Computed values

When trigonal InAlPAs (#156) is calculated with DFT-PBEsol, the calculated largest eigenvalue gap in the neighborhood of the Fermi level is 0.602 eV and the calculated occupied-unoccupied gap is 0.602 eV.
When a neutral Ir-site vacancy (V(Ir)) in tetragonal IrRhAl2 (#123) (supercell size: 32 atoms, reference: pure elements) is calculated with PET-MAD-S 1.6 (machine-learned potential), the ΔE_f is 1.72 eV.
When a neutral N-site vacancy (V(N)) (site 7 of 8) in monoclinic ordered Ge0.5Si2.5N4 (#6) (supercell size: 28 atoms, reference: pure elements) is calculated with DFT-PBE (remark: doubtful), the ΔE_f is 3.14 eV.
We ran PET-MAD-S 1.6 (machine-learned potential) on rhombohedral HfNbV4 (#166) and found that its V/N is 15.8 Å³ per atom.
When monoclinic ZrTiSn3Se10 (#8) is calculated with PBE+D3(BJ), the enthalpy of formation is -0.65 eV/atom.
When V2CrFe (P4/mmm) is calculated with DFT-PBEsol, the lattice constant a is 2.857 Å, the c-axis lattice parameter is 5.722 Å, the volumetric mass density is 7.458 g cm⁻³, the average distance from each atom to its closest neighbor is 2.470 Å and the min. internuclear distance is 2.466 Å.
When a neutral Ti vacancy (site 1 of 4) in HfTi4C2N3 (Cm) (30-atom cell) is calculated with DFT-PBE, the mean radial shift ⟨Δr⟩ of the defect's first neighbours (negative if inward) is 0.098 Å and the largest displacement of a host atom is 0.123 Å.
We ran revPBE on a free-standing 2D crystal of Bi2Sb2S3Te3 (remark: doubtful) and found that its E_vac − E_VBM is 5.97 eV.
When the (100) surface of orthorhombic CsCNS (#62) (film thickness 11.9 Å) is calculated with PBE0@PBE, the calculated E_g^dir is 5.965 eV.
When the (110) surface of cubic MnZn (#221) (film thickness 4.2 Å) is calculated with DFT (LDA) (remark: not the ground state), the density of states within about 0.2 eV of the Fermi energy is 1.132 states/eV per atom, the DOS spin polarization near E_F is -60.10 % and the largest on-site spin moment is 2.810 μ_B.
We ran DFT (r2SCAN) on the (001) surface of orthorhombic CdSb (#61) (film thickness 8.7 Å) and found that its E_vac − E_VBM is 4.66 eV.
We ran PBE+D3(BJ) on Ge substituting for Ga in InGaZnO4 (R3m) (1 in 4) and found that its calculated largest eigenvalue gap in the neighborhood of the Fermi level is 1.133 eV and its calculated occupied-unoccupied gap is 0.000 eV. In experiments on undoped InGaZnO4 (R-3m), the band gap is 3.27 eV (powder, optical gap).
When the (110) surface of tetragonal SnPbS2 (#123) (film thickness 8.8 Å) is calculated with vdW-DF-cx, the CBM depth below vacuum is 3.67 eV.
When trigonal Ge6S3Se2Te (#156) is calculated with DFT-PBEsol, the calculated largest eigenvalue gap in the neighborhood of the Fermi level is 0.266 eV and the calculated occupied-unoccupied gap is 0.266 eV.
When neutral antisite S on the Sn sublattice (S(Sn)) in a sheet of SnS2 (periodic cell with 36 atoms) is calculated with hybrid DFT (HSE06), the calculated largest eigenvalue gap in the neighborhood of the Fermi level is 2.151 eV and the calculated occupied-unoccupied gap is 2.151 eV.
We ran DFT-PBEsol on the (11-20) surface of trigonal ordered Ga0.5Al0.5N (#156) (film thickness 6.3 Å) and found that its surface energy is 2.11 J m⁻².
We ran rVV10 on a neutral Te vacancy (next to 3 Ge) in GeSc2Se2Te2 (R3m) (28-atom cell) and found that its mean radial shift ⟨Δr⟩ of the defect's first neighbours (negative if inward) is -0.151 Å and its largest displacement of a host atom is 0.168 Å.
When Ti substituting for In in InGaAsSb (R3m) (1 in 7) is calculated with DFT-PBE, the lattice constant a is 4.372 Å, the c-axis lattice parameter is 21.45 Å, the mean dopant–neighbour distance over the 4 closest atoms is 2.594 Å and the volume change per atom is -1.002 %.
We ran DFT-PBE on monoclinic InAlS3 (#8) (remark: doubtful: it includes the strain energy of another functional's geometry) and found that its enthalpy of formation is -0.73 eV/atom.
We ran DFT-PBEsol on the (010) surface of WNbO4 (Cmmm) (3.5 Å film) and found that its density of states within about 0.2 eV of the Fermi energy is 0.533 states/eV per atom.
We ran DFT (LDA) on the (001) surface of cubic Ru (#225) (film thickness 13.1 Å) and found that its average distance from each atom to its closest neighbor is 2.600 Å, its distance between the top and bottom atomic planes of the slab is 11.08 Å and its min. internuclear distance is 2.571 Å.
When a Ga atom occupying a Si lattice site (Ga(Si)) (site 4 of 5) in trigonal TaSi5C6 (#156) (1-in-20 replacement) is calculated with GFN1-xTB (tight binding), the density of states within about 0.4 eV of the Fermi energy is 0.236 states/eV per atom.
When the (110) surface of CsRbCl2 (P4/mmm) (13.5 Å film) is calculated with DFT-PBEsol, the surface energy is 0.09 J m⁻².
We ran DFT-PBEsol on the (010) surface of monoclinic Sc2TiSiO7 (#8) (film thickness 13.0 Å) and found that its E_vac − E_VBM is 6.30 eV.